titanium carbide [P6₃mc, no. 186] by GFN1-xTB (tight binding) (remark: without LO-TO splitting) => highest Γ-point phonon frequency 785 cm^-1
LiAg₂Ga [Fm3̄m, no. 225] by PET-MAD-S 1.6 (machine-learned potential) (remark: without LO-TO splitting) => highest Γ-point phonon frequency 340 cm^-1
BeCd₂HgTe₄ [Pmm2, no. 25] by LDA (remark: doubtful; without LO-TO splitting) => highest Γ-point phonon frequency 460 cm^-1
BiGaN₂ [R3̄m, no. 166] by optB88-vdW (remark: without LO-TO splitting) => highest Γ-point phonon frequency 440 cm^-1
Zr₂HfCN₂ [P3m1, no. 156] by MACE-MPA-0 (machine-learned potential) (remark: without LO-TO splitting) => highest Γ-point phonon frequency 517 cm^-1
LaZnPO [P4/nmm, no. 129] by PW91 (remark: without LO-TO splitting) => highest Γ-point phonon frequency 458 cm^-1
ordered Ge₀.₂₅Si₀.₇₅ [P3m1, no. 156], biaxial ε∥ = -1%, (101̄0) plane by Tersoff (force field) (remark: without LO-TO splitting) => highest Γ-point phonon frequency 529 cm^-1 [experiment: Ge0.25Si0.75 (diamond-type random alloy, Fd-3m): highest zone-centre phonon 502 cm⁻¹ (film, 300 K, Raman scattering)]
NaBiSe₂ [P4/mmm, no. 123] by PBE (remark: without LO-TO splitting) => highest Γ-point phonon frequency 207 cm^-1